DFT results

At the PBE+U level, Gd3Ni8Sb4 (Fm-3m) shows a magnetization M of 1.48 μB per atom.

At the PET-OMAD-S (machine-learned potential) level, TaNbC₂ (Imm2, no. 44) shows a cell volume per atom of 11.3 Å3/atom.

At the DFT-HSE06 level, RuNbO4 (Cmmm) shows a maximum site-projected spin moment of 0.726 Bohr magnetons.

At the DFT-PBE level, MoRh (R3̄m, no. 166) (under biaxial strain of +2% in the (0001) plane, other dimensions fixed) shows a mean density of states in a window of roughly ±0.2 eV centred on E_F of 0.990 states/eV per atom, an average electron speed at the Fermi level of 5.541 10⁵ m/s, an energy difference ΔE with respect to the unstrained lattice of 22.20 meV/atom and an average in-plane stress (tensile positive) of 11.33 GPa.

According to rev-vdW-DF2, GeBi₂Sb₂Te₇ (P3̄m1, no. 164) has a cell parameter a of 4.347 Å, a lattice parameter c of 23.76 Å, a density of 6.948 g/cm^3, a mean nearest-neighbour distance of 3.060 Å, a shortest bond length from Bi to its first coordination sphere of 3.075 Å and a maximum first-shell Bi–neighbour separation r_max of 3.255 Å.

According to DFT-PBEsol, Pt7Si4 (Imm2) (at 4 GPa) has a mean density of states in a window of roughly ±0.4 eV centred on E_F of 0.317 states/eV per atom.

At the DFT-PBE level, bismuth chromite (R32, no. 155) shows a magnetization M of 0.60 μB per atom. Experiment gives BiCrO3 (C2/c) a saturation moment per atom of 0.01 μB (in a saturating field, approximate weak net moment of antiferromagnet, below 120 K).

At the DFT-PBEsol level, InAl₅N₆ (P3m1, no. 156) (at 20 GPa) shows a static dielectric constant κ of 8.6.

At the DFT-PBEsol level, SnSi₃Ge₄ (Cm, no. 8) shows a mean density of states in a window of roughly ±0.2 eV centred on E_F of 0.061 states/eV per atom.

According to DFT-r2SCAN, Ba₃ZrTi₂O₉ (P4/mmm, no. 123) (strained +1.5% in shear between [100] and [001]) has an electron effective mass of 0.71 mₑ.

At the DFT-HSE06 level, Ta₃FeS₆ (P6₃22, no. 182) ([0001] axis strained uniaxially by -1.5%) shows a maximum site-projected spin moment of 1.237 Bohr magnetons.

At the DFT-PBE level, AuInSeTe (P3m1, no. 156) (at 2 GPa) shows a cell volume per atom of 30.3 Å3/atom.

At the rev-vdW-DF2 level, h-BN (P63/mmc) (at 2 GPa) shows a lowest zone-center optical phonon frequency (negative if imaginary) of 45.54 1/cm.

At the DFT-PBEsol level, GaNbSe₄ (P2/m, no. 10) shows a mean density of states in a window of roughly ±0.2 eV centred on E_F of 0.351 states/eV per atom.

According to PET-OMat-S (machine-learned potential), TaWCo4 (P-6m2) has an E_f of -0.11 eV atom⁻¹.

According to PET-OMAD-S (machine-learned potential), Hg₂SSe (Cm, no. 8) ((010)-plane biaxial strain: +2.4%) has a cell volume per atom of 27.6 Å3/atom.

At the DFT-r2SCAN level, HAuO₂ (Pmn2₁, no. 31) (remark: doubtful: the cell's symmetry or starting geometry may have kept it from a lower structure) shows a cell volume per atom of 10.1 Å3/atom.

According to DFT-PBEsol, ZrWNbC₃ (P3m1, no. 156) has a mean density of states in a window of roughly ±0.2 eV centred on E_F of 0.357 states/eV per atom.

According to DFT-PBE, NaCu₄Sb₂ (R3̄m, no. 166) has a cell volume per atom of 19.5 Å3/atom.

According to DFT-r2SCAN, SnSiC₂ (P4̄m2, no. 115) ([100] axis strained uniaxially by +1.6%) has a theoretical smallest valence-to-conduction band gap at the same k-point of 2.180 eV.

At the DFT-PBEsol level, a sheet of Sb2STe2 (+0.75% biaxial strain in its plane) shows a mean nearest-neighbour distance of 2.892 Å, a thickness between the outermost atoms of 7.039 Å, a shortest bond length from Sb to its first coordination sphere of 2.692 Å and a maximum first-shell Sb–neighbour separation r_max of 3.133 Å.

According to DFT-PBE, SiSn (P3̄m1, no. 164) has a mean density of states in a window of roughly ±0.2 eV centred on E_F of 0.303 states/eV per atom.

At the DFT-PBE level, Lu₂VCrO₆ (P4/mmm, no. 123) (using the Pr₂VCrO₆ cell parameters) shows a magnetization M of 0.49 μB per atom.

At the PET-OMAD-S (machine-learned potential) level, metallic silver (R3̄m, no. 166) shows a cell volume per atom of 16.6 Å3/atom. In experiments on Ag (Fm-3m), the volume is 17.05 Å³/atom (293 K, diffraction).